DFT results

At the PBE level, SiGe (Cm, #8) shows a smallest first-neighbour distance of silicon of 2.376 Å and a first-shell Si bond distance (max.) of 2.443 Å.
At the PBEsol level, MoRu4NbC6 (P-6m2, #187) (+4.5% [0001] uniaxial strain) shows a lattice parameter a of 2.860 Å, a unit cell dimension c of 17.21 Å, a crystallographic density D_x of 9.060 g/cm³, a nearest-neighbor distance averaged over all atoms of 2.161 Å, a smallest first-neighbour distance of ruthenium of 2.138 Å and a first-shell Ru bond distance (max.) of 2.210 Å.
At the PBEsol+D3(BJ) level, LiNaSiH6 (F-43m, #216) (+0.5% [111] uniaxial strain) shows a frequency of the lowest Γ-point optical mode (negative values denote imaginary frequencies) of -200.5 1/cm.
At the PW91 level, ZrTiO4 (Cmmm, #65) (remark: doubtful) shows an electron effective mass of 0.94 m₀.
At the PBE level, InGaO3 (C2/m) (remark: doubtful) shows a harmonic average of the effective mass of holes over crystal directions of 0.667 m₀.
At the PBE+D3(BJ) level, Ga5CuSe8 (P-42m, #111) (remark: doubtful: it includes the strain energy of another functional's geometry) shows a ΔE_f of -0.5 eV atom⁻¹.
According to PBEsol, half-Heusler NiVAs (remark: without LO-TO splitting) has a highest optical phonon frequency at Γ of 253 1/cm.
At the LDA level, B1 zinc monoxide shows a volume of 9 A^3/atom. Measurements on ZnO (P63mc) find a volume of 11.90 Å³/atom (298 K, diffraction).
According to PBEsol, Fe7PtPd6 (P4/mmm) (+1.5% biaxial strain in the (001) plane, other dimensions held) has a nearest-neighbor distance averaged over all atoms of 2.665 Å, a smallest first-neighbour distance of platinum of 2.668 Å and a first-shell Pt bond distance (max.) of 2.712 Å.
At the PBEsol level, Pb2TiSnO6 (P4/mmm) shows a volume of 13 A^3/atom.
According to optB86b-vdW, MoScN3 (P4mm, #99) (remark: doubtful: it includes the strain energy of another functional's geometry) has a ΔE_f of -0.9 eV atom⁻¹.
At the PBE level, cubic spinel zinc indate (-1.2% [001] uniaxial strain) shows a total energy per atom referenced to zero strain of 0.778 meV/atom and a tension-positive uniaxial stress of -1.437 GPa.
At the PBEsol level, V2MoSe6 (P42/mnm) shows a crystallographic density D_x of 6.187 g/cm³, a nearest-neighbor distance averaged over all atoms of 2.382 Å, a lattice parameter a of 6.015 Å, a unit cell dimension c of 9.965 Å and a ⟨d⟩ from the Se site to its 3 NNs of 2.452 Å.
According to MEAM (force field), MnFe5Ni6 (P4/mmm) (-2% biaxial strain in the (001) plane) has a volume of 11 A^3/atom.
At the HSEsol level, w-boron nitride (P63mc, #186) (+3% biaxial (0001) strain at constant perpendicular cell length) shows a calculated minimum direct band gap of 9.291 eV. In experiments on BN (hexagonal layered, P63/mmc), the smallest direct gap is 6.36 eV (film, 300 K, photocurrent excitation spectroscopy).
According to PBEsol, Fe4Cr (C2/m, #12) has a DOS near E_F (about ±0.2 eV) of 0.868 states/eV per atom, a degree of spin polarisation around E_F of 29.71 % and a largest single-site spin moment (m_max) of 2.238 μB.
At the LDA level, Ni2La3B2N3 (I4/mmm, #139) (under biaxial strain of -1.2% in the (001) plane) shows a DOS near E_F (about ±0.2 eV) of 0.404 states/eV per atom, a total energy per atom referenced to zero strain of 3.638 meV/atom and an avg. in-plane stress (+ = tension) of -3.604 GPa.
According to PBEsol, gamma-YPS has a volume of 13 A^3/atom. In experiments on Y2Si2O7 (C2/m), the volume is 12.91 Å³/atom (100 K, diffraction).
According to mBJ, Hg3Cd3S5Se (Cm, #8) has a harmonic average of the effective mass of holes over crystal directions of 0.394 m₀.
At the HSE06 level, scandium orthotantalate (P21, #4) shows a calculated bandgap energy of 4.7 eV.
At the r2SCAN level, R8 elemental silicon (under biaxial strain of -1% in the (0001) plane) shows a total energy per atom referenced to zero strain of 2.455 meV/atom and an avg. in-plane stress (+ = tension) of -2.170 GPa.
At the AM05 level, ZnMgPI (P3m1, #156) (under biaxial strain of +0.8% in the (0001) plane) (remark: without LO-TO splitting) shows a highest optical phonon frequency at Γ of 392 1/cm.
According to HSE06, an atomically thin sheet of SnVS4 has a total magnetic moment per atom of 0.2 μ_B/atom.
At the PBEsol level, ZrAs (Fm-3m) (remark: without LO-TO splitting) shows a highest optical phonon frequency at Γ of 241 1/cm.